First-principles data

Crystal & Symmetry & System & observed & Method & Remark & Result \\
\hline
Mg2CdO3 & Immm & - & - & DFT (PBE) & - & a-axis lattice constant 3.118 Å; b-axis length 4.502 Å; c-axis lattice parameter 9.484 Å \\
gamma-tellurium dioxide & P212121, no. 19 & - & TeO2 (P41212): formation enthalpy -77.3 kcal/mol, or -1.12 eV/atom (298 K) & DFT (PBE) & doubtful & formation enthalpy -0.91 eV/atom \\
In5Sb4Bi & Imm2 & (100) surface, 9.3 Å film & - & DFT (PBEsol) & - & calculated minimum direct band gap 0.640 eV \\
B11 CuTi(001) surface & - & film thickness 5.9 Å & - & DFT-LDA & doubtful: it includes the strain energy of another functional's geometry & surface energy σ 3.03 J/m² \\
CsGaS2-mC16(001) surface & - & film thickness 8.3 Å & - & r2SCAN meta-GGA & - & IP 5.53 eV \\
Bi2GeTe4 & R-3m, no. 166 & - & band gap 0.2 eV & rev-vdW-DF2 & - & calculated minimum direct band gap 0.499 eV \\
TiSi (titanium monosilicide) & Cmmm, no. 65 & (010) surface, film thickness 8.3 Å & - & r2SCAN meta-GGA & - & workfunction 3.54 eV \\
BiNi6Sb5 & R32, no. 155 & - & - & DFT (PBE) & doubtful: it includes the strain energy of another functional's geometry & ΔE_mix vs. P63/mmc BiNi and P63/mmc SbNi 3.352 meV atom⁻¹ \\
epsilon-dititanium nitride & - & neutral O interstitial, Ti-rich limit, 24-atom supercell & - & MACE-MPA-0 (machine-learned potential) & - & formation energy -3.36 eV \\
cubic aluminum phosphide(110) surface & - & film thickness 11.6 Å & - & r2SCAN meta-GGA & - & electron affinity 4.46 eV \\
TiPdGe & P-62m & (10-10) surface, 18.9 Å film & - & DFT (PBE) & - & DOS near E_F (about ±0.2 eV) 0.505 states/eV per atom \\
TiAl (titanium aluminide) & C2/m, no. 12 & - & - & DFT (PBEsol) & - & volume per atom 15.9 Å^3/atom \\
Ga2PSb(100) surface & Pmn21, no. 31 & film thickness 8.3 Å & - & DFT (PBE) & - & IP 5.09 eV \\
CdMgSSe & P3m1, no. 156 & neutral Mg vacancy, 36-atom host supercell & - & HSE03 & - & calculated largest energy gap near the Fermi level 2.150 eV; calculated electronic gap between occupied and empty levels 0.120 eV; largest on-site spin moment 0.201 Bohr magnetons \\
tin hydride Sn3H & - & ultrathin sheet, Cl substitution at the outermost H sites & - & HSE06 hybrid DFT & doubtful: the step to a band edge, which was taken from another method's bands, may not hold here & workfunction 6.61 eV \\
anatase-type tin dioxide(001) surface & I41/amd, no. 141 & film thickness 15.6 Å & - & DFT (PBEsol) & doubtful: it includes the strain energy of another functional's geometry & surface energy σ 1.69 J/m² \\
indium gallium phosphide In3GaP4 & Cm, no. 8 & (010) surface, film thickness 10.2 Å & - & r2SCAN meta-GGA & - & electron affinity 4.07 eV \\
aluminum gallium nitride Al5GaN6 & P31m, no. 157 & (10-10) surface, film thickness 14.1 Å & - & r2SCAN meta-GGA & - & surface energy σ 2.50 J/m² \\
vanadium iron boride VFeB2 & Amm2, no. 38 & (010) surface, film thickness 6.0 Å & - & DFT (PBE) & - & workfunction 4.45 eV \\
Fe3P & I-4 & neutral Fe-on-P antisite, 32-atom cell & - & DFT (PBEsol) & - & DOS near E_F (about ±0.4 eV) 1.042 states/eV per atom; spin polarization near E_F -13.35 %; total spin moment per cell 40.13 Bohr magnetons; largest on-site spin moment 2.083 Bohr magnetons \\
VW2NbS8 & Pmm2 & neutral S vacancy (site 4 of 4), 24-atom cell & - & PBE+D3(BJ) & - & average outward relaxation of the first-neighbor shell around the defect 0.173 Å; displacement d_max of the most displaced host atom 0.473 Å \\
LaNi2Ge2 & I4/mmm & - & - & DFT (PBEsol) & - & formation enthalpy -0.73 eV/atom \\
Ru-Cu-Al compound RuCuAl4 & R-3m, no. 166 & substitutional Zn on the Al site (10-fold site), x_Zn = 25% & - & DFT-LDA & - & DOS near E_F (about ±0.4 eV) 0.447 states/eV per atom \\
manganese rhodium phosphide MnRhP4 & P2/m, no. 10 & - & - & DFT-LDA & - & magnetic moment 0.01 μB/atom \\